Crystal  Space group  Case  Functional  Remark  Work function [eV]  lab value
marcasite-type RuSb2 (100)  -  15.0 Å film  HSEsol  doubtful: the step to a band edge, which was taken from another method's bands, may not hold here  4.91  -
CoPtGeSi  P21  (001) surface, 11.0 Å film  GGA-PBEsol  -  5.17  -
TiHfCN  P4/mmm  (110) surface, 4.5 Å film  GGA-PBE  -  2.73  -
MnNi2Al  Fm-3m  (110) surface, 4.0 Å film  GGA-PBEsol  -  4.61  -
fcc Ti (110)  -  8.6 Å film  GGA-PBEsol  -  3.36  Ti (P63/mmc): work function 4.3 eV (approximate value)
TlIn  R-3m  (10-10) surface, 4.0 Å film  GGA-PBE  -  3.75  -
C40 NbSi2  P6222  (0001) surface, 6.6 Å film  GGA-PBE  -  4.07  NbSi2 (P6222): work function 4.2 eV
CN2Zr3 (10-10)  P-3m1, #164  8.5 Å film  DFT-LDA  -  3.91  -
TiAgAl2  P4/mmm  (110) surface, 6.1 Å film  GGA-PBE  -  4.20  -
GaAl2  -  (001) film, about 9 Å thick ({111} on the underlying cubic axes)  WC  -  4.03  -
HfS2Se2Ti  -  point defect Bi(Hf) in a sheet, 25% Bi  DFT-LDA  -  6.11  -
RhRu (11-20)  R-3m, #166  4.0 Å film  GGA-PBEsol  -  4.56  -
FeSb2  -  slab model of the (001) surface, about 8 Å thick, with Co for the outermost Fe  GGA-PBE  -  4.36  -
gray As  R-3m, #166  freestanding sheet, 4 layers  rev-vdW-DF2  -  4.54  As (R-3m): work function 3.75 eV (flagged relatively uncertain, photoemission)
Fe2PtPd  Pmmm  (110) surface, 8.7 Å film  GGA-PBEsol  -  5.03  -
ε-FeSi-type NiSi (001)  -  9.0 Å film  GGA-PBE  -  4.72  NiSi (Pnma): work function 4.84 eV
S3Se3Sn2Ti  R3, #146  freestanding sheet, 2 layers  DFT-LDA  doubtful  6.19  -
Nb2S3Te  Pmn21  sheet, 2 layers  PBE+D3(BJ)  doubtful  5.73  -
F6K2Rh  -  slab model of the (10-10) surface, about 10 Å thick, with Rb for the outermost K  GGA-PBEsol  -  4.86  -
GeIrPtSi (100)  Pmn2_1, #31  7.2 Å film  GGA-PBEsol  -  4.90  -
FeB-type SiTi (100)  -  13.1 Å film  GGA-PBEsol  -  3.00  -
AgCo (10-10)  R-3m, #166  3.9 Å film  r2SCAN meta-GGA  -  4.50  -
PtTe2  P-3m1  (11-20) surface, 10.1 Å film  GGA-PBEsol  -  4.76  PtTe2 (1T, P-3m1): work function 4.65 eV (single crystal, (001) face, ultraviolet photoelectron spectroscopy)
delta-Al3Ni2 (10-10)  P-3m1, #164  10.5 Å film  GGA-PBE  -  4.54  -
AuGeSc (11-20)  P6_3mc, #186  6.5 Å film  rev-vdW-DF2  doubtful: the cells may differ in a second way, such as a distortion that only some of them made, so their differences needn't come from the stated change  4.60  -
BMn2 (101)  I4/mcm, #140  8.0 Å film  GGA-PBE  doubtful  4.53  -
Al2Cu (010)  Cmmm, #65  17.4 Å film  GGA-PBEsol  -  4.49  -
ZrTiNbN3  Imm2  (010) surface, 6.6 Å film  r2SCAN meta-GGA  -  2.53  -
IrO4Ti  -  slab model of the (100) surface, about 10 Å thick ({110} on the underlying tetragonal axes)  RPBE  -  5.67  -
FeNi (100)  P4/nmm, #129  7.5 Å film  GGA-PBE  -  4.21  -
WMo2AlN4  Cm  (010) surface, 7.7 Å film  GGA-PBE  -  4.06  -
ordered Sc0.75In0.25N (010)  C2/m, #12  4.9 Å film  GGA-PBE  -  3.93  -